Calculated properties

* trigonal TiP2O6F2 [#164], two-dimensional (2D) nanosheet, 2-layer slab: HISS calculated smallest direct gap 4.984 eV, harmonic average of the effective mass of holes over crystal directions 1.180 m₀
* orthorhombic silicon monoselenide (SiSe) [#36]: HISS calculated smallest direct gap 1.393 eV, harmonic average of the effective mass of holes over crystal directions 0.719 m₀
* orthorhombic Ag3BrI2(010) surface [#44], d_slab = 6.7 Å: HSEsol calculated smallest direct gap 3.058 eV
* monoclinic Sr2CdTeO6 [#12]: mBEEF calculated smallest direct gap 2.534 eV [expt.: Sr2CdTeO6 (P21/c): band gap = 3.8 eV (powder, diffuse reflectance)]
* stishovite (SiO2) [P42/mnm], (110) surface, 8.9 Å film: DFT (PBEsol) calculated smallest direct gap 3.449 eV [expt.: bulk SiO2 (P42/mnm): optical gap = 8.75 eV (single crystal, 290 K, optical absorption threshold)]
* tetragonal ordered NaBr0.2I0.8(100) surface [#139], d_slab = 9.0 Å: HSE06 hybrid DFT calculated smallest direct gap 4.152 eV
* tetragonal BaAlSiF(100) surface [#129], d_slab = 4.2 Å: HSE06 hybrid DFT calculated smallest direct gap 1.085 eV
* trigonal strontium metatantalate (SrTa2O6) [#162], (11-20)-oriented surface, d_slab = 7.9 Å: HSE06 hybrid DFT calculated smallest direct gap 5.914 eV [expt.: bulk SrTa2O6 (orthorhombic, Pnma): band gap = 4.4 eV]
* orthorhombic bismuth cobaltite (BiCoO3) [#62], (001)-oriented surface, d_slab = 10.6 Å: HSE06 hybrid DFT calculated smallest direct gap 1.700 eV
* SrLaGaO4 [I4mm], (100) surface, 7.7 Å film: HSE06 hybrid DFT calculated smallest direct gap 4.066 eV
* monoclinic BaCuBSe3 [#12]: HISS+SOC calculated smallest direct gap 2.166 eV
* monoclinic MgSn5Te6 [#12]: HISS calculated smallest direct gap 0.749 eV, harmonic average of the effective mass of holes over crystal directions 0.106 m₀
* SbSeCl [P3m1], sheet, 1 layer: DFT-LDA calculated smallest direct gap 1.657 eV
* Nb2Sn3S7Se3 [Cm]: HISS calculated smallest direct gap 0.527 eV
* Li2Cu2TiS4 [I-42m], (001) surface, 22.5 Å film: HISS calculated smallest direct gap 3.295 eV
* trigonal Zn6Se5Te [#157]: HSE06 hybrid DFT calculated smallest direct gap 2.237 eV
* YAl3O6 [C2/c], (001) surface, 10.2 Å film: HSE06 hybrid DFT calculated smallest direct gap 5.302 eV
* cubic Ba2CaSeO6 [#225]: r2SCAN meta-GGA calculated smallest direct gap 3.069 eV
* cubic NaRaIrH6(110) surface [#216], d_slab = 8.4 Å: HISS+SOC (remark: doubtful: the cells may differ in a second way, such as a distortion that only some of them made, so their differences needn't come from the stated change) calculated smallest direct gap 4.221 eV
* orthorhombic LaSeCl [#62]: HSE06 hybrid DFT calculated smallest direct gap 2.098 eV
* trigonal potassium bismuth sulfide (KBiS2) [#164], (10-10)-oriented surface, d_slab = 10.5 Å: sX-LDA calculated smallest direct gap 2.159 eV [expt.: bulk KBiS2 (alloy, Fm-3m): band gap = 1.23 eV (diffuse reflectance)]
* monoclinic Ba4PbAt4(001) surface [#12], d_slab = 10.6 Å: N12-SX calculated smallest direct gap 0.948 eV
* tetragonal Sr2Cu2ZnO2S2(100) surface [#139], d_slab = 6.0 Å: HSE06 hybrid DFT calculated smallest direct gap 1.608 eV
* monoclinic Ag2SiTe3(010) surface [#14], d_slab = 3.6 Å: optB88-vdW calculated smallest direct gap 1.570 eV